First-principles data

| formula | space group | system | experimental value | functional | remark | result |
|---|---|---|---|---|---|---|
| rock-salt NbC | Fm-3m | - | - | DFT-LDA | - | density of states within about 0.2 eV of the Fermi level 0.373 states/eV per atom; mean Fermi velocity 7.995 10⁵ m/s |
| HfZrTiSe<sub>6</sub> | - | free-standing 2D crystal, -0.75% equibiaxial in-plane strain | - | RPBE | - | calculated band gap 0.00 eV |
| CdSiSbCl | P3m1 | - | - | DFT-LDA | - | volume 26.8 Å³ per atom |
| Ag2Cu3Al3 | P-6m2 | - | - | SevenNet-l3i5 (machine-learned potential) | - | volume 15.8 Å³ per atom |
| Al<sub>2</sub>PAs | Pmn2<sub>1</sub> | under biaxial strain of +0.8% in the (001) plane | - | SCAN | - | calculated smallest direct gap 1.970 eV |
| Bi<sub>2</sub>PbSnO<sub>6</sub> | R-3 | - | - | rSCAN | - | mean electron mass 0.66 electron masses |
| Ga<sub>2</sub>SeS | P-6m2 | at 3 gigapascals | - | DFT-LDA | - | calculated smallest direct gap 1.170 eV |
| Pt2 S1 Se1 Te2 | Pm, No. 6 | - | - | r2SCAN+rVV10 | - | calculated band gap 0.00 eV |
| orthorhombic tridymite (silicon dioxide) | C222<sub>1</sub> | under biaxial strain of +1.2% in the (001) plane | - | Tersoff (force field) | - | energy relative to the unstrained cell 2.005 meV/atom; mean in-plane stress, positive in tension 1.673 GPa |
| MnP-type FeP | Pnma | +1.5% biaxial strain in the (001) plane | FeP (orthorhombic MnP-type, Pnma): a = 5.197, b = 3.099, c = 5.794 Å (300 K, Pnma setting, diffraction, on the paper's own axes); unstrained FeP (orthorhombic, Pnma): density = 6.07 g/cm³ | GGA-PBEsol | - | lattice constant a 5.175 Å; lattice constant b 3.050 Å; lattice constant c 5.652 Å; density 6.463 g/cm³; mean distance to the nearest neighbour 2.213 Å; shortest distance from P to its first shell of neighbours 2.213 Å |
| HfSiC<sub>2</sub> | P6<sub>3</sub>mc | - | - | SevenNet-0 (machine-learned potential) | without LO-TO splitting | top optical phonon 794 cm⁻¹ |
| GeSb<sub>2</sub>Se<sub>4</sub> | - | free-standing 2D crystal, +0.75% equibiaxial in-plane strain | - | rev-vdW-DF2 | doubtful | electron affinity 5.11 eV |